Task: estimate the r2SCAN meta-GGA result for IrGdSi₃ (I4mm).
Answer: bulk modulus K 137 GPa

Task: estimate the r²SCAN+rVV10 result for TlSb4F13 (I-4).
Answer: bulk modulus K 27 GPa

Task: estimate the r2SCAN meta-GGA result for Y5Ni4 (Immm).
Answer: bulk modulus K 69 GPa

Task: estimate the DFT (PBE) result for Mo₂Pr₂Si₄C (Cmmm).
Answer: bulk modulus K 135 GPa

Task: estimate the r²SCAN+rVV10 result for ScCuSe₂ (P3m1).
Answer: bulk modulus K 79 GPa

Q: What does r2SCAN meta-GGA give for OsNiRe₂ (Ama2)?
A: The bulk modulus K is 369 GPa.

Task: estimate the r²SCAN+rVV10 result for CrSiO₂F₂ (Cmcm).
Answer: bulk modulus K 63 GPa

Q: What does r2SCAN meta-GGA give for YCu4In (F-43m)?
A: The bulk modulus K is 116 GPa.

Task: estimate the r²SCAN+rVV10 result for cubic perovskite CaCsF₃.
Answer: bulk modulus K 58 GPa
In experiments on it, the bulk modulus is 50.9 GPa (from measured elastic constants).

Task: estimate the DFT (PBE) result for GdCu2In (Fm-3m).
Answer: bulk modulus K 81 GPa

Q: What does r2SCAN meta-GGA give for Al₂BaSe₄ (I422)?
A: The bulk modulus K is 31 GPa.

Q: What does DFT (PBE) give for GaLiCs₂F₆ (P3̄m1)?
A: The bulk modulus K is 22 GPa.

Q: What does DFT (PBE) give for Ga₃Ni₅Tb₄ (Pm)?
A: The bulk modulus K is 92 GPa.

Task: estimate the DFT (PBE) result for pyrite-type OsSe₂.
Answer: bulk modulus K 159 GPa

Q: What does r2SCAN meta-GGA give for ordered K₀.₅Na₀.₅CdP (Pnnm)?
A: The bulk modulus K is 33 GPa.

Task: estimate the r2SCAN meta-GGA result for W₂MgO₆ (P4₂/mnm).
Answer: bulk modulus K 209 GPa